According to DFT (PBEsol), RbSnCl3 in P21/m has a formation energy per atom of -1.44 eV/atom.
At the PBE+D3(BJ) level, a sheet of HfTeS2 in P21/m (1 layer) shows a vacuum work function of 4.58 eV.
At the r2SCAN meta-GGA level, neutral Si on the Co site (site 1 of 2) in monoclinic Co4ZrCaSi4 in No. 12 (30-atom cell) shows an electronic DOS in a window of about ±0.4 eV centered on the Fermi energy of 0.500 states/eV per atom.
According to DFT (PBEsol), orthorhombic InIr4Fe3 in No. 47 has an atomic volume of 14.1 Å³ per atom.
At the PET-OMat-S (machine-learned potential) level, the (11-20) surface of CdHgSSe in R3m (8.6 Å film) shows a specific surface energy of 0.20 J/m^2.
At the PBE+D3(BJ) level, an atomically thin sheet of gamma-indium(III) sulfide (1 layer) shows an average nearest-neighbor distance of 2.583 Å, a vertical height h between the lowest and highest atoms of 6.047 Å and a unit cell dimension a of 3.801 Å.
According to DFT (PBEsol), orthorhombic Nb2TiCN2(010) in No. 44 (8.7 Å film) has a specific surface energy of 1.69 J/m^2.
According to PET-OMat-S+D3(BJ) (machine-learned potential), chalcopyrite zinc silicon arsenide has an atomic volume of 21.4 Å³ per atom.
At the r2SCAN meta-GGA level, an atomically thin sheet of monoclinic ZrHfS3Te in No. 8 (1 layer) (remark: doubtful: it includes the strain energy of another functional's geometry) shows a formation energy per atom of -1.60 eV/atom.
According to DFT-LDA, an atomically thin sheet of scacchite (manganese chloride) (3 layers) (remark: not the ground state) has an E_vac − E_CBM of 5.13 eV.
At the PET-OMAD-S (machine-learned potential) level, Ge replacing Sb (site 1 of 2) in monoclinic In3As2Sb in No. 6 (1 in 4) shows an energy of substitution of 0.68 eV.
At the DFT (PBEsol) level, hexagonal vanadium digermanide in No. 180 shows an atomic volume of 14.3 Å³ per atom.
According to PBE+D3(BJ), a sheet of WMo3SSe7 in Cm (2 layers) (remark: doubtful) has an E_vac − E_CBM of 4.00 eV.
At the DFT (PBEsol) level, In substituting for Li in LiFeAs in P4/nmm (1 in 8) shows an energy of substitution of 1.38 eV.
At the DFT-LDA level, orthorhombic ordered Sc0.5Al0.5N in No. 59 shows a formation energy per atom of -1.89 eV/atom.
At the DFT (PBE) level, Al replacing Si in zinc blende silicon carbide (1 in 16) (remark: doubtful: it includes the strain energy of another functional's geometry) shows an energy of substitution of 1.63 eV.
At the PET-MAD-S 1.6+D3(BJ) (machine-learned potential) level, monoclinic ordered WS0.5Se1.5 in No. 12 shows an atomic volume of 20.1 Å³ per atom.
According to PET-OMat-S+D3(BJ) (machine-learned potential), Cs2SnPbBr6 in P4/mmm has an atomic volume of 40.6 Å³ per atom.
At the DFT (PBEsol) level, rhombohedral Zn3Hg2S4Se(11-20) in No. 160 (4.0 Å film) shows an ionization energy of 5.78 eV.
According to optB88-vdW, a neutral Zn vacancy in ZnCdTe2 in I-42d (32-atom cell) (remark: doubtful) has a total spin moment m_s of the cell of 0.159 μ_B and a highest spin moment of any atom of 0.030 μ_B.
According to DFT (PBE), the (11-20) surface of Li2CuAlAs2 in R3m (4.1 Å film) (remark: doubtful: it includes the strain energy of another functional's geometry) has a specific surface energy of 0.50 J/m^2.
According to DFT (PBE), α-aluminum oxide has a unit cell dimension a of 4.817 Å and a length of lattice vector c of 13.14 Å. In experiments on it, a = 4.759 Å (α (corundum)).
According to DFT-LDA, orthorhombic tin(II) sulfide(110) in No. 62 (7.6 Å film) has an ionization energy of 5.38 eV. Experimentally, SnS (Pnma) has an ionisation energy of 4.71 eV (single crystal, 300 K, XPS).
According to r2SCAN meta-GGA, the (101) surface of Th3Ge2 in P4/mbm (5.5 Å film) has an average nearest-neighbor distance of 2.864 Å, a slab thickness d between the centres of the outermost atoms of 4.394 Å and a smallest interatomic separation of 2.566 Å.
According to PBE+D3(BJ), an atomically thin sheet of monoclinic Bi2Sb2SeTe5 in No. 6 (2 layers) has a cleavage energy of 0.43 J/m^2.
According to r2SCAN meta-GGA, tetragonal NbVO4(110) in No. 109 (4.7 Å film) has a highest spin moment of any atom of 1.454 μ_B.
At the revPBE level, a neutral O-site vacancy in alpha-quartz silicon dioxide (27-atom cell, O-rich) (remark: doubtful: it includes the strain energy of another functional's geometry) shows a ΔE_f of 4.94 eV.
According to r2SCAN meta-GGA, a (100) slab of scrutinyite (lead(IV) oxide) (10.1 Å film) has an E_vac − E_CBM of 7.59 eV.
According to revTPSS, wurtzite indium(III) antimonide(11-20) in No. 186 (6.9 Å film) has an E_vac − E_CBM of 4.20 eV. In the lab, InSb (F-43m) shows an electron affinity of 4.59 eV.
According to DFT-LDA, an atomically thin sheet of ordered Sb2Te0.5S2.5 (remark: doubtful) has an ionization energy of 5.24 eV.
According to MACE-MPA-0 (machine-learned potential), neutral Ge on the Si site (site 3 of 5) in monoclinic GeSi2 in No. 8 (36-atom cell, Ge-rich) has a ΔE_f of 0.06 eV.
According to revPBE+D3(BJ), neutral Si on the Mg site (site 2 of 2) in rhombohedral Mg2GeSiO6 in No. 146 (40-atom cell, from the pure elements) (remark: doubtful: it includes the strain energy of another functional's geometry) has a ΔE_f of 6.10 eV.